DFT results

InPS4 (I-4) (at 1 GPa) was studied in PET-OMAD-S+D3(BJ) (machine-learned potential), where its volume per atom equals 21 Å^3/atom. As measured, InPS4 (I-4) at ambient pressure has a volume of 23.87 Å³/atom (diffraction).
Mo6AlIn (Pm-3) was studied in SevenNet-l3i5 (machine-learned potential), where its volume per atom equals 16 Å^3/atom.
NaBiSe2 (No. 123) was studied in PBE, where its volume per atom equals 26 Å^3/atom.
Cd6S3Se2Te (No. 157) ([1-100] axis strained uniaxially by -3%) was studied in PBE, where its volume per atom equals 29 Å^3/atom.
LuOBr (No. 129) was studied in PBEsol, where its volume per atom equals 19 Å^3/atom. In experiments on it, the volume is 19.73 Å³/atom (293 K, diffraction).
Within LDA, Zn6SeS2Te3 (No. 157) is found to have a volume per atom of 24 Å^3/atom.
Within PET-MAD-S 1.6 (machine-learned potential), Ge-I is found to have a volume per atom of 23 Å^3/atom. In experiments on it, the volume is 22.64 Å³/atom (298 K, diffraction).
ZrS2 (P42/nmc) was studied in PBE, where its volume per atom equals 21 Å^3/atom.